Computed values

Na2CO3 in P63/mmc (-0.5% biaxial strain in the (0001) plane) was studied in HSE06 hybrid DFT, where its lattice constant a equals 5.192 Å, its lattice constant c equals 6.314 Å, its density equals 2.388 g/cm³, its mean distance to the nearest neighbour equals 1.676 Å, its shortest distance from Na to its first shell of neighbours equals 2.333 Å and its longest distance from Na to its first shell of neighbours equals 2.605 Å. Experimentally, unstrained Na2CO3 (C2/m) has a density of 2.533 g/cm³ (given as specific gravity). Experimentally, unstrained Na2CO3 (α, Na2SO4(I) type, P63/mmc) has a = 5.22, c = 6.75 Å (high-temperature hexagonal phase).
Within DFT (PBEsol), Ni8AuInSn2 in No. 156 (at p = 4 GPa) is found to have a volume of 13 Å³ per atom.
Ti3VN4 in No. 65 was studied in r2SCAN meta-GGA, where its longest distance from Ti to its first shell of neighbours equals 2.107 Å.
Within DFT (PBEsol), monoclinic nickel tungstate is found to have a largest spin moment on one atom of 1.506 μB and a median energy of the optical transitions of 3.674 eV. When it is measured, the ordered moment is 2.25 μB (for Ni, by neutron diffraction, on a single crystal).
Within TASK, CsGeSbI6 in No. 149 (remark: doubtful) is found to have a hole mass (harmonic mean over directions) of 8.976 m_e.
Hg2Cd6S7Se in P3m1 was studied in SCAN+rVV10, where its hole mass (harmonic mean over directions) equals 0.318 m_e.
Within PET-OMAD-S (machine-learned potential), β-tin (under +6.75% shear between [110] and [001]) is found to have an energy relative to the unstrained cell of 6.178 meV/atom and a shear stress of 1.077 GPa.
Within DFT (PBEsol), Sr3Cd2O5 in No. 71 is found to have a formation energy of -2.0 eV per atom.
Within HSE06 hybrid DFT, rock-salt NbC in Fm-3m (+2.25% shear strain between [110] and [001]) is found to have an energy relative to the unstrained cell of 3.805 meV/atom and a shear stress of 4.614 GPa.
MnAl2TiO6 in No. 146 (-1% (0001) biaxial strain) was studied in r2SCAN+rVV10 (remark: not the ground state), where its largest spin moment on one atom equals 4.181 μB, its energy relative to the unstrained cell equals 3.015 meV/atom and its mean in-plane stress, positive in tension equals -5.177 GPa.
Zr2CoNiPb2 in No. 115 was studied in MACE-MPA-0 (machine-learned potential) (remark: without LO-TO splitting), where its highest zone-center phonon equals 218 cm⁻¹.
C38H22 in No. 14 (at p = 2 GPa) was studied in DFT-LDA, where its hole mass (harmonic mean over directions) equals 2.332 m_e.
Within PET-OMAD-S (machine-learned potential), Zr2IrRu3 in R-3m (+1.5% biaxial strain in the (0001) plane) is found to have a volume of 16 Å³ per atom.
Ag5SbO4Se in No. 129 (fixed Ag5PO4Se cell) was studied in rSCAN, where its density of states within about 0.4 eV of the Fermi level equals 0.074 states/eV per atom.
Cd5MgS3Te3 in No. 8 was studied in DFT (PBEsol), where its hole mass (harmonic mean over directions) equals 0.254 m_e.
NiAu2 in No. 12 (at p = 16 GPa) was studied in HSE06 hybrid DFT (remark: doubtful: the run may have ended in a false, metastable or unconverged electronic or spin state), where its density of states within about 0.2 eV of the Fermi level equals 0.287 states/eV per atom, its spin polarisation near the Fermi level equals -30.89 % and its largest spin moment on one atom equals 0.968 μB.
SnPb14Si in No. 160 was studied in r2SCAN meta-GGA, where its formation energy equals 0.2 eV per atom.
Within HSE06 hybrid DFT, Ni2Pd2SbAs in P4mm is found to have a volume of 15 Å³ per atom.
C10H4Bi2S2 in No. 14 (-1% (001) biaxial strain) was studied in rVV10, where its calculated band gap equals 0.0 eV.
hexagonal SrNiO3 in P63/mmc (at 9 GPa) was studied in GW (G0W0 from HSE06) (remark: doubtful: the differences between the cells may be largely numerical noise or rounding), where its calculated smallest direct gap equals 3.891 eV and its median energy of the optical transitions equals 6.373 eV.
post-perovskite magnesium metagermanate in No. 63 (+0.5% (001) biaxial strain) was studied in r2SCAN meta-GGA, where its electron effective mass equals 0.31 electron masses.
Within DFT (PBEsol), Li3N (lithium nitride) in No. 191 (+2% (0001) biaxial strain) is found to have an energy relative to the unstrained cell of 4.011 meV/atom and a mean in-plane stress, positive in tension of 2.835 GPa.
RuGe in C2/m (-2% uniaxial strain along [001]) was studied in DFT (PBEsol), where its volume equals 15 Å³ per atom.
Within PBEsol+SOC, L12 TiCo3 in Pm-3m (-0.75% uniaxial strain along [111]) is found to have a magnetic moment of 0.1 μB per atom.